Within LDA, Si3Te4 in R-3m (remark: doubtful) is found to have a density of states within about 0.2 eV of the Fermi energy of 0.418 states/eV per atom.
Within r2SCAN, Sc4Ag4AlIn3 in Imm2 is found to have a volume of 20.3 Å³/atom.
Sr5Ga in P4/mmm was studied in MACE-MPA-0 (machine-learned potential), where its volume equals 45.2 Å³/atom.
K2Ba2AsP in P-4m2 was studied in PET-OMat-S (machine-learned potential) (remark: without LO-TO splitting), where its highest optical phonon frequency at Γ equals 179 cm⁻¹.
Within r2SCAN+rVV10, Mn$_2$OSe in Fdd2 (remark: doubtful: it includes the strain energy of another functional's geometry) is found to have a ΔH$_f$ of -1.44 eV atom⁻¹.
Within HSE06, ZnYGaSn in Pmmm (remark: doubtful: it includes the strain energy of another functional's geometry) is found to have a ΔH$_f$ of -0.49 eV atom⁻¹.
Within SG4, Ag$_2$ZnSiO$_4$ in Pc (-1% [001] uniaxial strain) is found to have a volume of 12.8 Å³/atom. As measured, unstrained Ag2ZnSiO4 (Pc) has a volume of 12.98 Å³/atom (diffraction).
TiGa2Al in I-4m2 was studied in PBEsol, where its density of states within about 0.2 eV of the Fermi energy equals 0.368 states/eV per atom, its Fermi-surface average of v$_F$ equals 5.418 10⁵ m/s, its Hill shear modulus equals 86.68 GPa, its VRH Young's modulus equals 207.4 GPa, its second-order elastic constant C$_{11}$ equals 206.9 GPa and its second-order elastic constant C$_{12}$ equals 98.53 GPa.
Within rev-vdW-DF2, B3N2As in P3m1 is found to have a density of states within about 0.2 eV of the Fermi energy of 0.081 states/eV per atom.
Within PBEsol0, Ag2HgSnS2Se2 in Fmm2 (+2.4% biaxial strain in the (001) plane) is found to have a calculated bandgap of 1.08 eV.
CoPdNi$_2$ in R3m ((0001)-plane biaxial strain: +1.2%) was studied in HISS (remark: doubtful: the cell isn't fully relaxed), where its net spin moment equals 1.01 μ_B/atom.
ZnAlAsO in Pca2$_1$ was studied in r2SCAN+rVV10, where its ΔH$_f$ equals -1.14 eV atom⁻¹.
La$_2$Rh$_3$Ge in R$\bar{3}$m ((0001)-plane biaxial strain: -1.5%) was studied in r2SCAN, where its ε$_⊥$ (normal to the (0001) plane) equals 1.229 %.
NiTaF$_6$ in Fm$\bar{3}$m was studied in PET-OMat-S (machine-learned potential), where its volume equals 17.9 Å³/atom.
Ca$_2$CdO$_3$ in Immm was studied in PBEsol, where its highest zone-center phonon frequency of the computed cell equals 722.6 cm⁻¹.
Within rSCAN, Li2GeSe3 in Imm2 (-1% biaxial strain in the (001) plane) is found to have a volume of 23.4 Å³/atom.
Within r2SCAN, Cd2Pb2PSb3 in C2 is found to have a ΔH$_f$ of 0.01 eV atom⁻¹.
SiO2 in Ibam was studied in HSE06, where its calculated minimum direct energy gap equals 7.818 eV. In the lab, SiO2 (P42/mnm) shows an optical gap of 8.75 eV (single crystal, 290 K, optical absorption threshold).
NbRuNiAl in P4mm was studied in PBEsol, where its lowest ω$_{opt}$(Γ) (< 0 if imaginary) equals 144.8 cm⁻¹.
MgBeZn2Se4 in R3m was studied in PET-OMAD-S (machine-learned potential), where its volume equals 21.9 Å³/atom.
Within PET-MAD-S 1.6 (machine-learned potential), TiTaCu$_2$ in P2/m is found to have a lowest ω$_{opt}$(Γ) (< 0 if imaginary) of 59.02 cm⁻¹.
tetragonal La-Pd-Hg-Ga compound LaPdHgGa2 in I-4m2 was studied in SevenNet-l3i5 (machine-learned potential), where its lowest ω$_{opt}$(Γ) (< 0 if imaginary) equals 21.89 cm⁻¹.
Within MACE-MPA-0 (machine-learned potential), Cd$_2$SnPbGe$_2$P$_2$As$_2$ in P1 ((100)-plane biaxial strain: -1.6%) is found to have a volume of 24.6 Å³/atom.
chalcopyrite ZnSiP2 in I-42d was studied in vdW-DF2, where its calculated bandgap equals 1.70 eV. When it is measured, the band gap is 2.05 eV (chalcopyrite, single crystal, 298 K, approximate value).
Ca2CdZnTe4 in I-4 was studied in r2SCAN, where its ΔH$_f$ equals -1.07 eV atom⁻¹.
Within PBEsol, SrAl$_2$O$_4$ (strontium aluminate) in Pnma (lattice fixed to that of CaAl$_2$O$_4$) (remark: without LO-TO splitting) is found to have a highest optical phonon frequency at Γ of 796 cm⁻¹.
Within r2SCAN+SOC, TaAu in Pmma is found to have a volume of 17.2 Å³/atom.
MoRu$_7$ in Fmm2 was studied in TM, where its volume equals 13.7 Å³/atom.
Rb3YBr6 in R-3 was studied in LDA, where its ΔH$_f$ equals -2.25 eV atom⁻¹.
Within TM, HfTiO$_4$ (hafnium titanate) in I4$_1$md is found to have a volume of 11.5 Å³/atom.
Within HSE06, MgNi$_2$Al in Fm$\bar{3}$m is found to have a volume of 12.6 Å³/atom.
RuSn$_2$ in I4/mcm ((110)-plane biaxial strain: -2%) was studied in HISS, where its volume equals 18.5 Å³/atom. When unstrained RuSn2 (I4/mcm) is measured, the volume is 19.37 Å³/atom (diffraction).